Calculated properties

AgMnSe2 (#8) by r2SCAN meta-GGA → average volume per atom 21.7 Å3/atom
MgGa2SiAs4 (#121) by r2SCAN+rVV10 → average volume per atom 22.9 Å3/atom
BiNiO3 (#14) by r2SCAN meta-GGA → incompressibility 137 GPa
chalcopyrite LiGaTe2 by r2SCAN+rVV10 → mass density 4.67 g cm⁻³, decomposition energy (negative if stable) -20 meV atom⁻¹, cohesive energy 3.13 eV per atom
ordered Hg0.5Cd0.5Te (#216) by r2SCAN+rVV10 → net magnetic moment μ 0.00 Bohr magnetons per atom
VO2F (#63) by r2SCAN+rVV10 → theoretical band gap 1.63 eV
Hg2ZnAs2 (#19) by r2SCAN+rVV10 → net magnetic moment μ 0.00 Bohr magnetons per atom
ZnGa3ON3 (#156) by r2SCAN meta-GGA → ΔHf -0.88 eV per atom
Li2CoMnV2(BO3)4 (#3) by HSE06 hybrid DFT → theoretical band gap 3.08 eV
trigonal BaSi2 (#164) by optB86b-vdW → average volume per atom 25.1 Å3/atom [experiment: volume 25.20 Å³/atom (diffraction)]
MgZr(BO3)2 (R-3) by r2SCAN meta-GGA → r2SCAN full-QHA average linear CTE at room temperature 6.6 ppm/K, degree of cancellation of the positive thermal expansivity contribution by negative-γ phonon modes at room temperature (r2SCAN meta-GGA) 3 %, ratio of lattice thermal conductivity to coefficient of linear thermal expansion at room temperature (r2SCAN) 1.43 MW/m
LiLa2Ge6 (#38) by r2SCAN meta-GGA → ΔHf -0.50 eV per atom
Ba2PtTe (Fm-3m) by r2SCAN+rVV10 → mass density 7.63 g cm⁻³, decomposition energy (negative if stable) 201 meV atom⁻¹, cohesive energy 4.55 eV per atom
Tl2Ru2O7 (Fd-3m) by r2SCAN meta-GGA → mass density 9.00 g cm⁻³, decomposition energy (negative if stable) -6 meV atom⁻¹, cohesive energy 4.37 eV per atom
Y2Sc4SiS5 (#12) by r2SCAN meta-GGA → net magnetic moment μ 0.00 Bohr magnetons per atom
AgInSiTe4 (#82), temperature: 900, carriers: electrons, doping: 19 by AMSET, without screening, in r2SCAN with spin-orbit coupling → μe (AMSET, 900 K) 18 cm²/(V s), AMSET-predicted Seebeck coefficient α at 900 K for 10¹⁹ cm⁻³ electron doping -446 μV K⁻¹, (S²σ)_max (n-type, T = 900 K, AMSET) 15.5 μW/(cm K²)
Cd4Zn3Be13Te20 (P-4m2) by HSE06 hybrid DFT → theoretical band gap 2.04 eV
Pb2Te3 (#15) by derived from perturbation theory for the dielectric response (r2SCAN) → largest principal refractive index 4.59, mean Born dynamical charge on Pb 4.53 e
Mg2TiCl6 (Pnnm) by r2SCAN+U+rVV10 → incompressibility 43 GPa
SrZnGaSi5As2 (#156) by r2SCAN meta-GGA → phonon mean-free-path at a normalised accumulated thermal conductivity of 0.5 at room temperature (Peierls–Boltzmann equation, r²SCAN) 24.2 nm, τ_4ph⁻¹/τ_tot⁻¹ for heat-carrying modes (r2SCAN-BTE, T = 300 K) 13.5 %
Ac4AsS3 (#139) by r2SCAN meta-GGA → theoretical band gap 0.00 eV
Ir2Sb3(21-30) surface (#194) by DFT (PBEsol) → vacuum work function 4.61 eV
LuCuZnAs2 (#10) by r2SCAN meta-GGA → net magnetic moment μ 0.00 Bohr magnetons per atom
Zr5N4 (#65) by r2SCAN meta-GGA → incompressibility 226 GPa
CaRuO3 (#62) by r2SCAN meta-GGA → shear modulus μ 83 GPa, modulus of elasticity in tension 219 GPa
Ti2Nb6Al (#162) by a learned potential, on a structure that the potential relaxed and DFT didn't → V_MLIP (MLIP-relaxed geometry, not DFT-relaxed) 17.46 Å3/atom, ΔEf with both energy and relaxation from an ML potential instead of DFT -0.034 eV per atom, energy relative to competing phases from a machine-learning potential, on a geometry optimized with the potential but not with DFT 82 meV atom⁻¹
AgCdP (#216) by r2SCAN meta-GGA → ΔHf 0.00 eV per atom
Cs8O (I4/m), (101) surface by r2SCAN meta-GGA → E_surf 0.01 J/m^2
Y4P2S (#166) by r2SCAN meta-GGA → shear modulus μ 39 GPa, modulus of elasticity in tension 99 GPa
Ag2MgF8 (P21/c) by r2SCAN meta-GGA → mass density 4.43 g cm⁻³, decomposition energy (negative if stable) 15 meV atom⁻¹, cohesive energy 3.20 eV per atom
TiV11Ga3Si (Cm) by DFT (PBEsol) → incompressibility 179 GPa
V3(O2)F13 (Pnma) by r2SCAN+U+rVV10 → theoretical direct gap Eg^dir 0.97 eV